Simulation summary

compound  symmetry  method  remark  top optical phonon [cm⁻¹]  experiment
Ba3Mn2S6  I4/mmm, No. 139  r2SCAN+rVV10  without LO-TO splitting  348  -
β-gold monoselenide  -  r2SCAN+rVV10  without LO-TO splitting  227  -
Ba2Bi2O7  Imma, No. 74  r2SCAN  without LO-TO splitting  635  -
Ba5Bi2O2  P4/mmm  r2SCAN+rVV10  without LO-TO splitting  356  -
CdInAsS  R3m  r2SCAN+rVV10  without LO-TO splitting  278  -
Sr2ZnSbAs  Cmc21  r2SCAN+rVV10  without LO-TO splitting  227  -
double perovskite Eu2IrMgO6  -  PBEsol+U  without LO-TO splitting  677  -
AuBiCa2  Fm-3m, No. 225  r2SCAN+rVV10  without LO-TO splitting  178  -
monoclinic barium bismuthate  C2/m, No. 12  r2SCAN  has imaginary modes; without LO-TO splitting  517  highest zone-centre phonon = 570 cm⁻¹ (monoclinic distorted perovskite, Raman scattering)
C3H5KN2O5  Pnnm, No. 58  r2SCAN+rVV10  without LO-TO splitting  3659  -
AlF6InMn  P312, No. 149  r2SCAN+U  without LO-TO splitting  564  -
Au5Ca  F-43m, No. 216  r2SCAN  without LO-TO splitting  218  -
NaO8Ta3  Ibam, No. 72  r2SCAN  without LO-TO splitting  872  -
B2CoY  Pnma, No. 62  r2SCAN  without LO-TO splitting  925  -
AlPt3  I4/mcm, No. 140  r2SCAN  has imaginary modes; without LO-TO splitting  310  -
LiYS2  R-3m  r2SCAN  without LO-TO splitting  312  -
CaLiMgN3Si  C2/m, No. 12  r2SCAN  without LO-TO splitting  937  -
B10Ba2H2Na2O19  C2, No. 5  r2SCAN  without LO-TO splitting  3322  -
C2H12F6N2O6P2U2  P-1, No. 2  r2SCAN+rVV10  without LO-TO splitting  3406  -
Au2LaO4  C2/c, No. 15  r2SCAN  without LO-TO splitting  562  -
GeO5SnSr  C2/c, No. 15  r2SCAN  without LO-TO splitting  835  -
Al2CaGa2  I4/mmm, No. 139  r2SCAN  without LO-TO splitting  300  -
BiFO3S  P21/m, No. 11  r2SCAN  without LO-TO splitting  964  -
double perovskite La2MgO6Sn  -  r2SCAN  without LO-TO splitting  655  highest zone-centre phonon = 668.6 cm⁻¹ (powder, Raman)
CaGeIrO6  P-31c  r2SCAN  without LO-TO splitting  731  -
Ag3F8Ir  C2, No. 5  r2SCAN  has imaginary modes; without LO-TO splitting  588  -
CrO7SbY2  Imma, No. 74  r2SCAN+U  without LO-TO splitting  794  -
BaFPZn  P4/nmm, No. 129  r2SCAN  without LO-TO splitting  320  -
Ba2CrNbO6  Fm-3m, No. 225  r2SCAN+U  without LO-TO splitting  768  -
Al2CaO16Si6  P1, No. 1  r2SCAN  without LO-TO splitting  1205  -
BrCsF  I4/mmm, No. 139  r2SCAN+rVV10  without LO-TO splitting  279  -
BF10PSr  P-62m, No. 189  r2SCAN  has imaginary modes; without LO-TO splitting  1127  -